Calculated properties

At the HSE06 level, S substituting for O in GdBi2O4Cl (P4/mmm) (1 in 16) shows a calculated widest gap near the Fermi level of 1.665 eV, a calculated gap between filled and empty levels of 1.665 eV, a net spin moment of the cell of 28 μB and a largest spin moment on one atom of 6.842 μB. As measured, undoped GdBi2O4Cl (P4/mmm) has a band gap of 2.34 eV (powder, diffuse reflectance). According to PBEsol, the (100) surface of VMoRu (P4/nmm) (12.1 Å film) has a work function of 3.98 eV. According to PBEsol, the (010) surface of TmSeO3Cl (Pnma) (6.9 Å film) has a net moment of 0.33 μB/atom. At the SOGGA11 level, Zn(Cu) in Sc4IrCu2Al (#166) (1 out of 8) shows a density of states within about 0.4 eV of the Fermi level of 0.606 states/eV per atom.